Computed values

Crystal & Symmetry & Case & Functional & Remark & Result & observed \\
\hline
AgCuCoSn & F-43m, cubic & - & PET-OMat-S (machine-learned potential) & - & elastic constant C11 111.3 GPa; elastic constant C12 112.2 GPa; elastic constant C44 48.40 GPa & - \\
CsGeI$_3$ & P4/mbm, tetragonal & - & LDA & doubtful: differences from other cells or methods may come from unequal k-meshes, smearings or other settings & volume 39.0 Å³/atom & CsGeI3 (R3m): volume 42.79 Å³/atom (293 K, diffraction) \\
Zn$_2$SSe & R3m, rhombohedral & - & LDA & - & volume 20.5 Å³/atom & - \\
TiSeTe & - & 2D sheet & revPBE & doubtful & work function 4.61 eV & - \\
HfZr2O6 & C2 & +1.2% uniaxial strain along [100] & PBE & doubtful & hole mass (harmonic mean over directions) 2.184 m_e & - \\
PdNi$_3$GeSi & Pmma, orthorhombic & P = 4.5 GPa & r2SCAN & - & volume 12.0 Å³/atom & - \\
BrF$_3$ & Cmc2$_1$, orthorhombic & (001) biaxial strain, ε = -0.5% & vdW-DF-C09 & doubtful: it relaxed to a cell whose proportions differ from the given one's by over 8% & hole mass (harmonic mean over directions) 1.607 m_e; energy relative to the unstrained cell 0.067 meV/atom; mean in-plane stress, positive in tension -0.143 GPa & - \\
Li$_2$FeTe$_2$ & P-4m2, tetragonal & (001) biaxial strain, ε = +0.5% & r2SCAN & not the ground state & net magnetic moment 0.80 μB/atom & - \\
YScGaN$_3$ & P3m1, trigonal & - & PBE & - & mean electron effective mass 0.37 m_e & - \\
WMo$_4$C$_5$ & Amm2, orthorhombic & - & MACE-MPA-0 (machine-learned potential) & without LO-TO splitting & highest zone-center phonon frequency 585 cm-1 & - \\
FeCo$_3$B$_4$ & Pm, monoclinic & - & PBEsol & - & net magnetic moment 0.08 μB/atom & - \\
Ge$_4$S$_2$SeTe & Pm, monoclinic & (001) biaxial strain, ε = +2% & LDA & doubtful & energy relative to the unstrained cell 5.543 meV/atom & - \\
Mo$_4$S$_6$SeTe & Pm, monoclinic & P = 4 GPa & PBE+D3(BJ) & - & theoretical band gap 0.29 eV & - \\
TaNbCSi & R3m, rhombohedral & - & TPSS & - & density of states within about 0.2 eV of the Fermi level 0.675 states/eV per atom & - \\
Ga$_3$AlN$_4$ & Pm, monoclinic & ε$_{biax}$ = -3% in the (001) plane, all other strains zero & GFN1-xTB (tight binding) & - & energy relative to the unstrained cell 18.31 meV/atom; mean in-plane stress, positive in tension -8.169 GPa & - \\
Na$_2$WF$_4$Cl$_2$ & P4/mmm, tetragonal & - & PBE & - & density 3.143 g/cm³; mean distance to the nearest neighbour 2.289 Å; lattice constant a 4.271 Å; lattice constant c 10.91 Å; mean distance from the Na site to its 8 nearest neighbours 3.068 Å & - \\
wurtzite BP & - & - & PW91 & - & lowest optical phonon at the zone centre (negative if imaginary) 216.7 cm⁻¹ & - \\
Al$_2$PAs & R3m, rhombohedral & - & PBEsol & - & density 3.064 g/cm³; mean distance to the nearest neighbour 2.393 Å & - \\
Bi$_2$Te$_2$Se & R-3m, rhombohedral & (0001) biaxial strain, ε = -3% & LDA & - & energy relative to the unstrained cell 13.87 meV/atom; mean in-plane stress, positive in tension -2.437 GPa & - \\
Cd$_6$S$_3$Te$_2$Se & P31m, trigonal & - & PBE & - & theoretical band gap 0.30 eV & - \\
CoNiB$_2$ & Amm2, orthorhombic & - & PBE & - & formation energy -0.31 eV/atom & - \\
TiTe$_2$ & - & 2D sheet & HSE03 & doubtful: this k-mesh is coarse for a metal & work function 4.82 eV & - \\
Ta$_5$V$_2$C$_6$Si & R3m, rhombohedral & (0001) biaxial strain, ε = +1% & r2SCAN & - & density of states within about 0.4 eV of the Fermi level 0.452 states/eV per atom; energy relative to the unstrained cell 3.677 meV/atom; mean in-plane stress, positive in tension 5.186 GPa & - \\
CoPt & Pm-3m, cubic & - & r2SCAN & - & density of states within about 0.2 eV of the Fermi level 0.772 states/eV per atom; spin polarisation near the Fermi level -77.21 %; largest spin moment on one atom 2.216 μB & CoPt (CuAuI type, P4/mmm): ordered moment 1.6 μB (for Co, ordered) \\
Ca$_4$Mn$_3$O$_{10}$ & I4/mmm, tetragonal & - & PBE+U & - & largest spin moment on one atom 2.940 μB & - \\
MoS$_2$ & - & 2D sheet, in-plane uniaxial ε = -1.6%, ⊥ shortest lattice translation & LDA & without LO-TO splitting & highest zone-center phonon frequency 479 cm-1 & - \\
Ge$_2$ZrHfO$_6$ & Pmm2, orthorhombic & - & r2SCAN & - & formation energy -2.40 eV/atom & - \\
BaCl$_2$ & Fm-3m, cubic & fixed SrCl$_2$ cell & PBE & - & theoretical band gap 5.63 eV & - \\
HfZrGe2O8 & I-4 & +2% biaxial strain in the (100) plane, other dimensions held & MACE-MPA-0 (machine-learned potential) & - & energy relative to the unstrained cell 11.92 meV/atom; mean in-plane stress, positive in tension 8.497 GPa & - \\
SrSbFeMnO$_6$ & R3, rhombohedral & - & PET-OMat-S (machine-learned potential) & - & lowest optical phonon at the zone centre (negative if imaginary) 92.95 cm⁻¹ & - \\
Cr2WMoN4 & Pmm2 & -0.75% biaxial strain in the (001) plane & r2SCAN & - & density of states within about 0.2 eV of the Fermi level 0.439 states/eV per atom; spin polarisation near the Fermi level 66.59 %; largest spin moment on one atom 2.190 μB & - \\
InAlPAs & Pmm2, orthorhombic & - & PET-OMat-S (machine-learned potential) & - & formation energy -0.37 eV/atom & - \\